Computed values

Task: estimate the GGA-PBE result for WTeO6 [P4mm].
Answer: volume per atom 13.9 Å³/atom

Q: What does GGA-PBE give for rosiaite-type PbSb2O6?
A: The volume per atom is 15.2 Å³/atom.
As measured, PbSb2O6 (P-31m) has a volume of 14.54 Å³/atom (diffraction).

Q: What does GGA-PBEsol give for marcasite-type CoSb2 (-3% (010) biaxial strain)?
A: The density of states within about 0.2 eV of the Fermi energy is 0.275 states/eV per atom, the energy difference ΔE with respect to the unstrained lattice is 30.82 meV per atom and the mean in-plane normal stress in the tension-positive convention is -8.792 GPa.

Q: What does PET-OMAD-S (machine-learned potential) give for GaInPSb [Pmm2] (-2% (001) biaxial strain)?
A: The energy difference ΔE with respect to the unstrained lattice is 4.911 meV per atom and the mean in-plane normal stress in the tension-positive convention is -1.513 GPa.

Q: What does LDA+SOC give for a two-dimensional crystal of PdTe2?
A: The calculated smallest direct gap is 1.224 eV.

Q: What does GGA-PBEsol give for Ag5AsBr2 [R-3m] (1.5 GPa)?
A: The density of states within about 0.2 eV of the Fermi energy is 0.224 states/eV per atom.

Q: What does GGA-PBEsol give for GeSi2C2Sn [P3m1]?
A: The density of states within about 0.4 eV of the Fermi energy is 0.133 states/eV per atom.

Task: estimate the PET-OMat-S (machine-learned potential) result for IrNi3Si4 [Cc] (ε_[001] = +1.6%, uniaxial).
Answer: volume per atom 12.9 Å³/atom

Task: estimate the GGA-PBE result for LiZnC12 [P6/mmm].
Answer: density of states within about 0.4 eV of the Fermi energy 0.133 states/eV per atom

Q: What does LDA give for SnSi4C5 [R3m] (ε_[11-20] = +3%, uniaxial)?
A: The orientationally averaged effective hole mass (harmonic average) is 0.608 m₀, the energy difference ΔE with respect to the unstrained lattice is 12.40 meV per atom and the uniaxial stress (+ tensile, − compressive) is 11.72 GPa.

Task: estimate the r²SCAN result for CsKPtCl3Br3 [R3m].
Answer: B0 12 GPa

Q: What does GGA-PBEsol give for Cd2HgS3 [I-4m2]?
A: The orientationally averaged effective hole mass (harmonic average) is 0.157 m₀.